Simulation summary

r2SCAN gives an O atom (bonded to 1 In, 1 Ga and 1 Zn at 1.86 to 2.19 Å) in a-InGaZnO (In:Ga:Zn = 2:2:1) (defect-free, quenched sample 8) (remark: such values missed their lab check; a learned potential made the glass) a ¹⁷O quadrupolar coupling constant C_Q of 5.93 MHz and an electric-field-gradient (EFG) asymmetry η of 0.44.

HSE06-D3(BJ)//r2SCAN+rVV10 gives the reaction H2(g) + F* → H* + HF(g) (exchange with a surface group; the two bonds swap partners) at a surface Si atom on Si(001)-(2×1):F (2.36 nm² cell) (remark: not checked against measurements) a ΔE_ads before reaction (negative if bound) of -0.08 eV, a reaction energy ΔE, separated reactants → separated products of 0.75 eV, an E(adsorbed products) − E(separated reactants), before desorption of 0.44 eV and a desorption energy of the volatile product of 0.30 eV.

rev-vdW-DF2//r2SCAN+rVV10 predicts that a full inhibitor layer of pivalic acid (bound by tBuCOOH + OH* → C5H9O2* + H2O) on a-SiO2 (4.1 OH/nm²) (1.45 nm² cell, 2.8 molecules per nm²) (remark: r2SCAN+rVV10 missed its lab check on layers' densities and losses; one patch of a glass that a learned potential made; the slab has a lower form) has an average reaction energy per molecule of 0.00 eV and a reaction energy for re-adsorption of the most weakly bound molecule of 0.06 eV.

scalar-relativistic PBE0 gives a free pair of neutral oxygen and silver atoms (lowest electronic state found, relative to the separate atoms) (remark: not checked against measurements) an energy relative to the separated atoms at R = 0.2 Å of 7129.5 eV, an energy relative to the separated atoms at R = 0.25 Å of 4422.8 eV, an energy relative to the separated atoms at R = 0.3 Å of 2882.6 eV, an energy relative to the separated atoms at R = 0.35 Å of 1972.9 eV, an energy relative to the separated atoms at R = 0.4 Å of 1408.8 eV and an energy relative to the separated atoms at R = 0.45 Å of 1032.0 eV.

HSE06 gives a vacant gallium site next to hydrogen in an interstitial position in Ga1 In1 O4 Zn1 [#10] (with its cations ordered, net spin 0 μB at charge 0 and 1 μB at charge -1, in a metastable form at charge 0) (remark: one charge is never the lowest (negative U); a lower electronic state was found; one charge would lose its carrier to a band) a transition level ε(0/−1) measured from the VBM of -0.04 eV and a transition level ε(0/−1) measured down from the CBM of 3.06 eV.

PBE0-D3(BJ) on r2SCAN+rVV10 geometries gives the reaction Al-O + HF → Al-F + H-O of one molecule with one Al-O bond in amorphous phase of Al2O3 (at one 1.68 Å bond picked for a low product, with the attacked Al bonded to 4 O, and the leaving O to 2 Al at an angle of 125° to the bond) (remark: the same calculation in r2SCAN+rVV10 missed its lab check on reaction energies; a learned potential made the glass; other bonds change too; the search is unsure in glasses with a metal; the molecule falls apart with no barrier; the attacked bond doesn't fully break) a net reaction energy E_rxn (reference: molecule in vacuum and empty glass matrix, negative values favorable) of -1.41 eV.

PBEsol gives aluminum atoms randomly occupying lutetium lattice sites in Al2 Lu1 [#227] (5.9 per 100 lattice sites, or 18% of the Lu sites) a density of states at the Fermi level of 0.55 states/(eV atom).

harmonic transition-state theory on rev-vdW-DF2 predicts that *CHNH2 → *CNH2 + *H on the Al/Co-terminated CoAl(110) facet (remark: this method missed its lab check on barriers; the saddle is mainly another motion than the bond's breaking) has a log10 of the forward rate coefficient in s⁻¹ at 200 °C of 11.5, a log10 of the forward rate coefficient in s⁻¹ at 300 °C of 11.8, a log10 of the forward rate coefficient in s⁻¹ at 400 °C of 12.0 and a log10 of the site-normalized backward rate constant in s⁻¹ at unit coverages, 300 °C of 0.9.

HISS predicts that oxygen vacancy with incorporated nitrogen near the interface between amorphous Al2O3 and the amorphous InGaZnO4 beneath it (0.4 Å into the amorphous Al2O3 from interface 2) (remark: one site in one model; includes a wider rearrangement of the stack; the same calculation in HSE06 missed its lab check) has a +2/-1 CTL referenced to the VBM of amorphous InGaZnO4 of 2.59 eV.

r2SCAN predicts that a-In-Ga-O (In:Ga = 3:1) containing an O_i defect (at a site where it rests at charge 0 as a peroxide ion, with O bonded to In at 2.18 Å, In at 2.20 Å, In at 2.37 Å, and O bonded to Ga at 2.14 Å, In at 2.19 Å) (remark: a learned potential made the glass; not checked against measurements, and a related check on crystals missed; a single hole may be bound too weakly; one site in one model) has a transition level ε(0/−1) measured down from the CBM of -0.19 eV, a transition level ε(−1/−2) measured down from the CBM of 0.95 eV, a transition level ε(0/−1) measured from the VBM of 1.51 eV and a transition level ε(−1/−2) measured from the VBM of 0.37 eV.

r2SCAN on r2SCAN+rVV10 geometries gives intact adsorbed MeOH on bare Ru(0001) (coverage 0.99 per nm²) a surface work function in the presence of the adsorbate of 4.27 eV.

optB88-vdW//rev-vdW-DF2 predicts that an adlayer of NH on W(110) (1.14 nm² cell) (remark: the surface itself rearranges; a forced packing, past saturation) has an integral formation energy per adsorbate at 14.9 nm⁻², NH3(g)/H2(g) references of -1.05 eV and an integral formation energy per adsorbate at 15.8 nm⁻², NH3(g)/H2(g) references of -0.85 eV.

r2SCAN+rVV10 gives the band of the skeletal bend at Hf bonded to seven O (mixed with the skeletal bend at Mo bonded to Cl and four O; 3 modes per cell) at the reacting site after the step O-H* + MoO2Cl2 → O-MoO2Cl* + HCl on hydroxylated monoclinic HfO2(-111), with 2.3 terminal OH and 2.3 bridging OH per nm² (1.3 nm² cell) (remark: such values missed their lab check in r2SCAN+rVV10; the product may have lower forms; less sure, as it couples to atoms that were held) an intensity-weighted mean harmonic frequency of 514 1/cm and a harmonic band position after H → D exchange of 509 1/cm.

ωB97M-V/SMD//B3LYP-D4 with 12 explicit outer waters predicts that the aqueous half-reaction [SnF2(OH)2(H2O)2] + 2 H⁺ + 2 e⁻ ⇌ [SnF2(H2O)] + 3 H2O (remark: the method's mean absolute error on like measurements is 0.19 V) has a standard electrode potential relative to the standard hydrogen electrode (SHE) of 0.14 V.

r2SCAN with HSE06 band edges predicts that chromium in an interstitial position in monoclinic ZrO2 (in the growth that favours it most, with chemical potentials relative to the elements of 0 eV for Cr) (remark: a lower state may be missing; not checked against measurements) has a defect formation energy of the +2 charge state for EF at the valence band edge of -4.58 eV, a defect formation energy of the +1 charge state for EF at the valence band edge of -1.04 eV, a defect formation energy of the 0 charge state for EF at the valence band edge of 3.60 eV, a defect formation energy of the -1 charge state for EF at the valence band edge of 8.44 eV, a defect formation energy of the -2 charge state for EF at the valence band edge of 13.78 eV and an energy of defect formation with the Fermi level at the gap centre of 0.63 eV.

HSE06 + one-dimensional multiphonon theory predicts that fluorine in an interstitial position in zinc-blende Si0.5Ge0.5 [#216] (an ordered alloy, net spin 0 μB at charge +1 and 1 μB at charge 0) (remark: the same atoms are lower as another defect; one charge is never the lowest (negative U); from an extrapolated curve; near or past the s-wave limit, so it only shows fast capture; such values missed their lab check badly, and real capture can be far faster) has an electron capture cross section by direct multiphonon emission at 300 K for the defect in charge state +1 of 5.9e-13 cm², an electron capture cross section by direct multiphonon emission at 150 K for the defect in charge state +1 of 1.3e-12 cm², an electron capture cross section by direct multiphonon emission at 450 K for the defect in charge state +1 of 3.4e-13 cm², an electron capture coefficient Cn at 300 K by direct multiphonon capture, initial charge state +1 of 1.2e-05 cm³/s and a thermal activation energy of σn near 300 K, electron capture at q = +1 of -0.03 eV.

PBEsol gives Al-doped rutile TiO2 with 2 Al replacing Ti and 2 interstitial H per 8 formula units (lowest arrangement found, stress-free, space group P1) (remark: not checked against measurements) a computed Eg of 2.4 eV.

scalar-relativistic r2SCAN gives an isolated pair of neutral Si and In atoms (lowest electronic state found, spin-unrestricted) a net number of unpaired electrons at 0.6 Å of 1, a net number of unpaired electrons at 0.7 Å of 1, a net number of unpaired electrons at 0.8 Å of 1, a net number of unpaired electrons at 0.9 Å of 1, a net number of unpaired electrons at 1 Å of 1 and a net number of unpaired electrons at 1.1 Å of 1.

ωB97X-D3(BJ) predicts that gaseous Ti(NHMe)4⁺ (doublet, cation of: tetrakis(methylamido)titanium) has a zero-point energy correction of 5.865 eV.

PBEsol ΔSCF on r2SCAN+rVV10 geometries gives a Br atom (bonded to 3 Mo of the surface; one of 2 alike) of reacted Br2 (split into 2 × Br (on Mo)) on bare Mo(110) (coverage 0.89 per nm²) (remark: other products may be lower) a binding energy of the Br 3d5/2 photoemission line (zero at the Fermi level, calibrated using one measured line) of 69.70 eV.

HSE06 predicts that a C3≡Si• dangling bond near the Al2O3/4H-SiC(0001) interface (0.9 Å into the 4H-SiC from interface 1, the Si face, (0001), of 4H-SiC against Al2O3) (remark: one site in one model; this method missed its lab check) has a 29Si isotropic hyperfine interaction at the main spin-bearing atom, charge state 0 of -514.4 MHz.

r2SCAN gives a Ga atom (neighbours O at 1.79, 1.82, 1.88 and 1.96 Å; nearest metal In at 2.93 Å; 3.06 Å from the defect) at an O vacancy (charge +2; the missing O was bonded to 1 In, 1 Ga and 1 Zn; nearest metals In at 2.8 Å, Zn at 2.9 Å, Ga at 3.1 Å, In at 3.3 Å and Ga at 3.5 Å) in a-InGaZnO (In:Ga:Zn = 2:3:1) (remark: not checked against measurements; a learned potential made the glass; includes a lasting rearrangement of the glass; without the cell's charged background, about 0.2 eV higher per unit of positive charge; with the core hole its sign may differ) a Ga 1s XPS binding energy shift (initial-state approximation) referenced to the mean of all Ga sites in the defect-free film of 0.42 eV and a change in the atom's initial-state Ga 1s binding energy on introducing the defect of 0.55 eV.

scalar-relativistic r2SCAN gives a free pair of neutral rubidium and mercury atoms (lowest electronic state found) a ΔE from the lowest to the next-lowest electronic configuration found at R = 0.8 Å of 0.20 eV, a ΔE from the lowest to the next-lowest electronic configuration found at R = 0.9 Å of 0.79 eV, a ΔE from the lowest to the next-lowest electronic configuration found at R = 1 Å of 0.93 eV, a ΔE from the lowest to the next-lowest electronic configuration found at R = 1.4 Å of 0.96 eV, a ΔE from the lowest to the next-lowest electronic configuration found at R = 1.5 Å of 0.84 eV and a ΔE from the lowest to the next-lowest electronic configuration found at R = 1.6 Å of 0.70 eV.

LAK on r2SCAN geometries gives an In atom (bonded to 5 O; 2.26 Å from the defect) at an O vacancy holding two H (charge +2; as one H on metal and a hydroxyl; the missing O was bonded to 3 In; nearest metals In at 2.0 Å, In at 2.2 Å, In at 2.2 Å, Ga at 3.0 Å and Zn at 3.1 Å) in a-InGaZnO (In:Ga:Zn = 4:2:3) (remark: such values missed their lab check, which had only other elements; a learned potential made the glass) a quadrupole coupling constant C_Q of ¹¹⁵In of 196 MHz.

r2SCAN on HSE06 geometries gives a vacant hafnium site in ordered Hf0.5Zr0.5O2 [#7] (polar orthorhombic phase, Hf and Zr in alternate (001) planes, charge -1, spin 1/2, about C1 symmetry, nucleus: Zr with 7 O at 2.02 to 2.42 Å, 2.42 Å from the atom with the most spin) (remark: the state is in doubt) a ⁹¹Zr quadrupole coupling constant CQ of -52.2 MHz and a ∫(ρ↑ − ρ↓) dV over the atom's Voronoi cell of 0.000 electrons.

rev-vdW-DF2 gives hydrogen in-diffusion at Ir(111) (1.7 H atoms/nm², from its most stable site up to 2.15 Å deep to that 2.15 to 4.3 Å deep) an Ea (overall, without ZPE) of 0.34 eV, a ZPE-corrected barrier minus uncorrected barrier of 0.01 eV and a rate prefactor ν at 300 °C of 9.3e+12 s⁻¹.

harmonic transition-state theory on RPBE//rev-vdW-DF2 predicts that the elementary step MoO2(NH3)Br2* → MoO2(NH3)Br* + Br* on β-Mo2N(001) (Mo/N termination) (remark: further bonds break past the saddle) has a log10 of the forward rate coefficient in s⁻¹ at 200 °C of 7.5, a log10 of the forward rate coefficient in s⁻¹ at 300 °C of 8.5, a log10 of the forward rate coefficient in s⁻¹ at 400 °C of 9.2 and a log10 of the site-normalized backward rate constant in s⁻¹ at unit coverages, 300 °C of 8.7.

r2SCAN-D4/SMD//B3LYP-D4 with no outer waters predicts that the octahedral-to-trigonal-bipyramidal conversion of singlet [SnF(OH)4(H2O)]⁻ into singlet [SnF(OH)4]⁻ in water (balanced by liquid water) (remark: not checked against measurements) has a standard-state Gibbs free energy change (25 °C) of 0.7 kJ/mol.

r2SCAN+rVV10 predicts that NaCl-type Al0.83Sc0.17N with In substituting 12.5% of the cations (stress-free, one quasi-random Al34Sc8In6N48 cell) (remark: the same calculation in HSE06 missed its lab check) has a computed Eg (counting any defect levels) of 2.6 eV.

r2SCAN with half a core hole predicts that an O atom (of a hydroxyl; neighbours In at 2.21 Å (which has 6 O), In at 2.32 Å (6 O), In at 2.34 Å (5 O); H at 0.993 Å; 0.99 Å from the defect) at interstitial H (charge +1; as a hydroxyl; nearest metals In at 2.5 Å, Ga at 2.7 Å, In at 2.7 Å, In at 2.9 Å and Ga at 2.9 Å) in a-InGaZnO (In:Ga:Zn = 2:1:2) (remark: such values missed their lab check; a learned potential made the glass) has an O K-edge XANES onset shift (same atom, with defect minus without) of 1.60 eV and a defect-induced shift of the same atom's O K-edge absorption centroid of 1.51 eV.

r2SCAN gives Nb2SnC MAX phase [#194] a lattice constant a of 3.265 angstrom and a c of 13.784 angstrom. As measured, it has a = 3.245, c = 13.77 Å (hexagonal H-phase (Cr2AlC type, MAX phase), ceramic, powder X-ray diffraction).

rev-vdW-DF2 predicts that the reaction SiH3Cl* → SiH2Cl* + H* on Si-terminated NbSi2(10-12) has a length of the breaking Si-H bond in the transition state of 1.93 angstrom, a modulus of the imaginary harmonic frequency of the transition structure on a rigid slab of 410 1/cm, a total net Bader charge of the adsorbed species in the TS geometry of -0.66 e and a ZPE(TS) − ZPE(reactant state) of -0.05 eV.